First-principles data

Formula & Symmetry & System & Method & Remark & Result & observed \\
\hline
orthorhombic AgBiSnS4 & #74 & - & GW (G0W0@r²SCAN) & - & calculated widest gap near the Fermi level 0.841 eV; calculated gap between filled and empty levels 0.841 eV & - \\
tetragonal Sr2SnO4 & #138 & vanadium substitutional on Sn, 1 in 4 & HISS & doubtful & calculated widest gap near the Fermi level 4.333 eV & undoped Sr2SnO4 (Cmce): optical gap 4.6 eV (roughly, at an unstated temperature, by optical absorption) \\
chalcopyrite AgAlSe2 & - & - & BLYP & - & calculated widest gap near the Fermi level 1.527 eV; calculated gap between filled and empty levels 1.527 eV & band gap 2.7 eV (powder, diffuse reflectance) \\
triclinic Mg7CoGe6O21 & #2 & close pair & r²SCANh & doubtful & calculated widest gap near the Fermi level 2.453 eV & - \\
RbBC4N4 & I41/a & - & DD-r²SCANH & - & calculated widest gap near the Fermi level 10.72 eV; calculated gap between filled and empty levels 10.72 eV & - \\
tetragonal Li2BaAs2 & #139 & neutral Li antisite on the As site, 45-atom cell & HSEsol & - & calculated widest gap near the Fermi level 0.347 eV; calculated gap between filled and empty levels 0.347 eV & - \\
rhombohedral Zn7S4Se3 & #160 & - & HSEsol & - & calculated widest gap near the Fermi level 2.566 eV; calculated gap between filled and empty levels 2.566 eV & - \\
trigonal InSiTe3 & #162 & Pt substitutional on In, 1 in 6 & LDA & - & calculated widest gap near the Fermi level 0.332 eV; calculated gap between filled and empty levels 0.000 eV & - \\